According to DFT (PBEsol), the v_Bi^{0} defect in Hf6GaBi2 in P-62m (calculated in a cell of 27 atoms) has a density of states within about 0.4 eV of the Fermi energy of 0.623 states/eV per atom. According to AM05, the Hf_Zr defect in C15 ZrCo2 (on 1 of 8 sublattice sites) has a density of states within about 0.4 eV of the Fermi energy of 1.284 states/eV per atom. According to DFT (r2SCAN), TiIrGe in P-62c has a density of states within about 0.4 eV of the Fermi energy of 0.371 states/eV per atom. At the optB88-vdW level, the Re_W defect in W4Mo5 in I4/mmm (on 1 of 12 sublattice sites) shows a density of states within about 0.4 eV of the Fermi energy of 0.618 states/eV per atom. According to DFT (LDA), SrCaIr2Si2 in P4mm has a density of states within about 0.4 eV of the Fermi energy of 0.469 states/eV per atom. At the hybrid DFT (HSE06) level, Sn substituting for In in Ti2InN in P63/mmc (1 in 8) shows a density of states within about 0.4 eV of the Fermi energy of 0.365 states/eV per atom. According to r2SCAN+rVV10, Zn substituting for Sn in L12 Pt3Sn in Pm-3m (25% Zn) has a density of states within about 0.4 eV of the Fermi energy of 0.477 states/eV per atom. At the DFT (r2SCAN) level, the Sr_Ba defect in Ba2Au in I4/mmm (on 1 of 18 sublattice sites) shows a density of states within about 0.4 eV of the Fermi energy of 0.880 states/eV per atom. According to r2SCAN+SOC, a neutral Te vacancy (5-fold site) in CaLa6Te8 in I4/mmm (30-atom cell) has a density of states within about 0.4 eV of the Fermi energy of 0.526 states/eV per atom. At the optB88-vdW level, Ta substituting for Nb in YNbN2 in P63/mmc (1 in 8) shows a density of states within about 0.4 eV of the Fermi energy of 0.029 states/eV per atom. According to DFT (r2SCAN), a neutral Cr vacancy (site 1 of 2) in Sn2Cr3Se8 in C2/m (26-atom cell) has a density of states within about 0.4 eV of the Fermi energy of 0.382 states/eV per atom, a spin polarisation near the Fermi level of 37.22 %, a net μ_spin per cell of 14 Bohr magnetons and a maximum atom-resolved spin moment of 3.138 Bohr magnetons. At the DFT (LDA) level, MgV2O4 in I41/amd shows a density of states within about 0.4 eV of the Fermi energy of 0.674 states/eV per atom and a maximum atom-resolved spin moment of 1.760 Bohr magnetons. In the lab, it shows an ordered moment of 0.7 μB (for V, neutron diffraction). At the optPBE-vdW level, the Cu_Ag defect (next to 2 Ag, 6 Al, 2 Mo and 2 Nb) in NbMoAg2Al4 in Pmm2 (on 1 of 8 sublattice sites) shows a density of states within about 0.4 eV of the Fermi energy of 0.660 states/eV per atom. According to hybrid DFT (HSE06), Au substituting for Pd (site 2 of 3) in Sr2CaPd4Sb3 in C222 (1 in 12) has a density of states within about 0.4 eV of the Fermi energy of 0.329 states/eV per atom. According to hybrid DFT (HSE06), Mo2GaC in R3m has a density of states within about 0.4 eV of the Fermi energy of 0.392 states/eV per atom. According to DFT (r2SCAN), the Mn_Nb defect in Nb2V3Al in P63/mmc (on 1 of 12 sublattice sites) has a density of states within about 0.4 eV of the Fermi energy of 1.020 states/eV per atom, a spin polarisation near the Fermi level of -1.29 %, a net μ_spin per cell of 1.297 Bohr magnetons and a maximum atom-resolved spin moment of 3.646 Bohr magnetons. At the DFT (r2SCAN) level, the Ti_Nb defect in Nb2Pd in Fmmm (on 1 of 18 sublattice sites) shows a density of states within about 0.4 eV of the Fermi energy of 0.760 states/eV per atom. According to DFT (PBEsol), the Sn_Sb defect in MgCuSb in Pnma (on 1 of 16 sublattice sites) has a density of states within about 0.4 eV of the Fermi energy of 0.163 states/eV per atom. At the DFT (r2SCAN) level, ZrW2 in P63/mmc shows a density of states within about 0.4 eV of the Fermi energy of 0.531 states/eV per atom, a G_VRH of 87.89 GPa, a Hill Young's modulus E_H of 232.8 GPa, an elastic constant C11 of 358.0 GPa, an elastic constant C12 of 154.8 GPa and an elastic constant C13 of 155.4 GPa. At the AM05 level, Ge in I4/mmm shows a density of states within about 0.4 eV of the Fermi energy of 0.443 states/eV per atom. According to TM, Mo substituting for Fe in CaRuFeSi2 in I-4m2 (1 in 5) has a density of states within about 0.4 eV of the Fermi energy of 0.764 states/eV per atom. At the vdW-DF2 level, the Sb_Te defect in HfTaSe3Te in P3m1 (on 1 of 4 sublattice sites) shows a density of states within about 0.4 eV of the Fermi energy of 0.381 states/eV per atom. At the hybrid DFT (HSE06) level, the Cd_W defect in body-centered cubic W (on 1 of 32 sublattice sites) shows a density of states within about 0.4 eV of the Fermi energy of 0.300 states/eV per atom. According to DFT (PBEsol), the Sb_Si defect in Sc4SiTe3 in I4/mmm (on 1 of 4 sublattice sites) has a density of states within about 0.4 eV of the Fermi energy of 0.486 states/eV per atom.